First-principles data

- B₂Ca₃O₆ (space group Pnnm, No. 58): HSE06 calculated bandgap energy 6.20 eV
- tusionite (B₂MnO₆Sn): HSE06 calculated bandgap energy 4.07 eV
- matlockite-type BaFI (space group P4/nmm, No. 129): HSE06 calculated bandgap energy 5.05 eV
- Ba₃Rh (space group P-31m, No. 162): r2SCAN+rVV10 calculated bandgap energy 0.00 eV
- Ba₂CrO₆V (space group P6₃/mmc, No. 194): r2SCAN+U calculated bandgap energy 1.08 eV
- GeHg₂Se₄ (space group I-4, No. 82): HSE06 calculated bandgap energy 1.24 eV [measured: band gap = 1.17 eV (powder, UV-vis diffuse reflectance)]
- Ge₂O₆Pb (space group P4₂/mnm, No. 136): r2SCAN calculated bandgap energy 0.74 eV
- ScInTe3 (space group Cmc21): DD-r2SCANH with spin-orbit coupling calculated bandgap energy 1.11 eV
- F₆LiSrV (space group P-31c, No. 163): HSE06 calculated bandgap energy 3.71 eV
- FNa₅O₁₆Si₄Tm₄ (space group I-4, No. 82): HSE06 (remark: 4f levels left out) calculated bandgap energy 6.84 eV
- CsInS₂ (space group C2/c, No. 15): HSE06 calculated bandgap energy 3.28 eV
- luzonite-type InGa3P4 (space group P-43m): HSE06 calculated bandgap energy 2.05 eV